DFT results

1. SrFeTeO6 (C2): HSE06 hybrid DFT largest atom-resolved magnetic moment 3.29 Bohr magnetons, magnetisation μ_0M 0.00 T, ferromagnetic stabilization energy relative to the lowest competing magnetic order -2 meV per magnetic atom
2. α-Mg3Sb2: HSE06 hybrid DFT enthalpy of formation -0.48 eV atom⁻¹; vs measured: formation enthalpy -68.1 kcal/mol, or -0.591 eV/atom
3. Y2WO6 (P2/c): r2SCAN meta-GGA rigidity modulus 79 GPa, E-modulus 205 GPa
4. Ag2MgSiS4 (I-4), elements: metals: r2SCAN meta-GGA lowest antisite pair formation energy 0.39 eV
5. Ta2Cu (P4/nmm): r2SCAN meta-GGA K_0 198 GPa
6. In2ZrSe3 (P2_1/m), (10-1) facet: the study of adsorption in HSE06 (starting from r2SCAN+rVV10's structures) E_ads(S) from HSE06 0.08 eV
7. Nd6OsTe2 (P-62m), (21-30) surface: r2SCAN meta-GGA surface energy 0.72 J/m2
8. Li2GeTe3 (Imm2): r2SCAN+rVV10 volume 29.7 Å^3/atom
9. Sm2Sn2O7 (Fd-3m): HSE06 hybrid DFT enthalpy of formation -2.64 eV atom⁻¹; vs measured: formation enthalpy -3059 kJ/mol (drop solution calorimetry with the oxides' enthalpies)
10. Ni2CrS4 (Imma): r2SCAN meta-GGA ρ_calc 4.43 g cm⁻³, signed distance to the hull of all other phases (positive above) 20 meV atom⁻¹, cohesive energy of the solid 4.19 eV atom⁻¹, DOS at the Fermi level 0.36 per eV per atom
11. Ruddlesden-Popper Sr2TiO4 (I4/mmm): r2SCAN meta-GGA ρ_calc 5.01 g cm⁻³, signed distance to the hull of all other phases (positive above) -11 meV atom⁻¹, cohesive energy of the solid 6.15 eV atom⁻¹; vs measured: density 4.7 g/cm³
12. Si3TeS2 (P3m1): rev-vdW-DF2 volume 20.5 Å^3/atom
13. CoV16Si7O56 (R-3): r2SCAN meta-GGA rigidity modulus 49 GPa, E-modulus 114 GPa
14. BiTeI (P3m1), (01-13) facet: r2SCAN+rVV10 (remark: may be polar) surface energy 0.32 J/m2
15. Mn2Fe7 (P-3m1), carbon in an interstitial position (C_i): r2SCAN meta-GGA E_b of one added C atom -0.24 eV, lattice volume expansion due to a single carbon interstitial 2.2 Å^3, change in the cell's net magnetic moment due to a single carbon interstitial -2.71 Bohr magnetons
16. BaSrCuSi (Amm2): r2SCAN meta-GGA K_0 30 GPa
17. Mg2Si2As3P (C2), Pd on Si's site: the study of a defect (r2SCAN, along one configuration coordinate) full width at half height of the defect luminescence band at 300 K 0.22 eV, defect Huang-Rhys factor S 5.2
18. As2Se2S (C2/m): DD-RSH-CAM with spin-orbit coupling calculated DD-RSH-CAM E_g(min. direct) − E_g(fundamental) 0.16 eV
19. AlGeO3 (P-31m): G0W0 from r2SCAN calculated G0W0 band gap 6.34 eV
20. CaPt4Ga2 (P4_2/mnm), (100) facet: r2SCAN meta-GGA vacuum work function 3.56 eV
21. TiNb3Al2C2 (P3m1): r2SCAN meta-GGA ρ_calc 5.85 g cm⁻³, signed distance to the hull of all other phases (positive above) 9 meV atom⁻¹, cohesive energy of the solid 6.46 eV atom⁻¹, DOS at the Fermi level 0.38 per eV per atom
22. Sc32O8N24H (Fmm2), treated as non-magnetic: r2SCAN meta-GGA ρ_calc 4.37 g cm⁻³, cohesive energy of the solid 6.58 eV atom⁻¹, DOS at the Fermi level 0.163 per eV per atom
23. AgCd2GaS4 (Pmn2_1): r2SCAN meta-GGA enthalpy of formation -0.72 eV atom⁻¹
24. Fe2CoGe (Pmmn), (100) facet: r2SCAN meta-GGA surface energy 1.49 J/m2